First-principles data

We ran DFT-PBEsol on ScZrRhCu in F-43m (at 12 GPa) and found that its cell volume per atom is 15.6 A^3/atom. When Ga5P3As2 in I-4m2 is calculated with PET-OMat-S (machine-learned potential), the orientation-averaged phonon thermal conductivity at room temperature is 27.34 W/m-K, the phonon thermal conductivity perpendicular to the c-axis at room temperature is 31.44 W/m-K and the average κL at room temperature (isotopically pure) is 27.96 W/m-K. We ran DFT-PBEsol on BiSeO in I4/mmm and found that its G_VRH is 19.51 GPa, its Young's modulus (Voigt–Reuss–Hill average) is 54.01 GPa, its C11 is 132.1 GPa, its C12 is 78.95 GPa and its C13 is 43.66 GPa. We ran SevenNet-l3i5 (machine-learned potential) on LiCo2P2 in I4/mmm (on the lattice of MgCo2P2) (remark: without LO-TO splitting) and found that its highest phonon wavenumber at q = 0 (without LO–TO splitting) is 446 cm⁻¹. We ran DFT-PBEsol on TaZr3Ti2N6 in P-3m1 and found that its cell volume per atom is 10.7 A^3/atom. When scheelite-type HfSiO4 in I41/a (-2.4% biaxial strain in the (110) plane) is calculated with GLLB-SC, the calculated direct gap Eg,dir is 8.116 eV. When Ti4NiAg in Cmmm is calculated with DFT-PBEsol, the bulk modulus B is 140 GPa. We ran DFT-PBEsol on In2GaAlS4 in I-4 and found that its reciprocal of the direction-averaged inverse hole effective mass is 0.477 m₀. We ran BLYP on Zr3FeO in Pm-3m (fixed Zr3TiO cell) and found that its average DOS within approximately ±0.2 eV of the Fermi level is 1.069 states/eV per atom, its spin polarisation near the Fermi level is -26.57 % and its largest atomic spin magnetic moment is 2.782 μB. When Sc2RhPd in Fm-3m is calculated with DFT (r2SCAN), the calculated band gap Eg is 0.00 eV. We ran PET-OMat-S (machine-learned potential) on Ba2ZnGe in R3m and found that its C11 is 45.02 GPa, its C12 is 4.49 GPa, its C13 is 0.15 GPa, its C33 is 0.52 GPa and its C44 is 0.20 GPa. When Sc6Ir3NiPd2 in Cmmm is calculated with optB88-vdW, the average DOS within approximately ±0.4 eV of the Fermi level is 0.588 states/eV per atom. We ran PBEsol+DMFT on Fe6Co4MnNi in C2/m and found that its calculated band gap Eg is 0.00 eV. When CsNa2F3 in Immm is calculated with PET-MAD-S 1.6 (machine-learned potential), the cell volume per atom is 17.2 A^3/atom. We ran DFT-PBEsol on CaLa2CuAl3Ge2 in Amm2 and found that its cell volume per atom is 21.3 A^3/atom. When Cu2Ga2STe3 in C2 is calculated with hybrid DFT (HSE06), the frequency of the lowest Γ-point optical mode (negative values denote imaginary frequencies) is 61.25 cm⁻¹. When GdAuSTe in R-3m is calculated with HSE06+D3(BJ), the net magnetization is 1.75 Bohr magnetons per atom. When WPt in Pmma is calculated with DFT-PBEsol, the Debye temperature from elastic constants is 377.0 K. When CuGa3P2S2 in P-4m2 is calculated with r2SCAN+D3(BJ)-ATM, the cell volume per atom is 19.2 A^3/atom. We ran rVV10 on W2Mo2S7Se in P3m1 and found that its enthalpy of formation is -0.88 eV atom⁻¹. When Cu2PS4 in I-42m (under biaxial strain of +2.4% in the (001) plane, other dimensions fixed) is calculated with r2SCAN+D3(BJ)-ATM, the average DOS within approximately ±0.2 eV of the Fermi level is 0.974 states/eV per atom, the E_strained − E_unstrained is 6.145 meV per atom and the average of the two in-plane principal stresses (tension taken as positive) is 1.998 GPa. When Sn3Mg3Se5Te in P3m1 is calculated with hybrid DFT (HSE06), the enthalpy of formation is -0.71 eV atom⁻¹. When Cr3Si-type Nb3Sb (under 2 GPa) is calculated with DFT (LDA), the average DOS within approximately ±0.2 eV of the Fermi level is 0.569 states/eV per atom. When RaPbSe2 in R-3m is calculated with PET-MAD-S 1.6 (machine-learned potential), the frequency of the lowest Γ-point optical mode (negative values denote imaginary frequencies) is 45.59 cm⁻¹. We ran HSEsol on SrCaAl in P4/nmm (on the lattice of SrCaZn) and found that its average DOS within approximately ±0.2 eV of the Fermi level is 0.685 states/eV per atom. We ran DFT-PBEsol on VTiCN in R3m (under 2.5 GPa) and found that its cell volume per atom is 9.0 A^3/atom. We ran DD-RSH-CAM+SOC on Mg2Zn3S2SeTe2 in Cm and found that its calculated band gap Eg is 2.68 eV. When Sb2Se2Te in R3m (under uniaxial strain of -0.5% in the [0001] direction) is calculated with rev-vdW-DF2, the unit-cell parameter a is 4.155 Å, the unit cell dimension c is 28.96 Å, the density ρ is 6.087 g cm⁻³, the mean distance to the closest neighbouring atom is 2.932 Å, the smallest first-neighbour distance of antimony is 2.846 Å and the distance from antimony to the furthest atom in its first coordination sphere is 3.042 Å. Measurements on unstrained Sb2Se2Te (R3m) find a = 4.112, c = 29.495 Å (diffraction). We ran MS-PBEl on BaBiPO6 in P312 and found that its electron band mass is 0.50 m₀. When Sn3Ge4C in P3m1 is calculated with DFT (r2SCAN), the frequency of the lowest Γ-point optical mode (negative values denote imaginary frequencies) is 34.76 cm⁻¹. When Hg5Se4Te in R3m (+1.2% uniaxial strain along [0001]) is calculated with SevenNet-0 (machine-learned potential), the cell volume per atom is 32.1 A^3/atom. When Pt5InAs in P4/mmm is calculated with SCAN, the average DOS within approximately ±0.2 eV of the Fermi level is 0.190 states/eV per atom.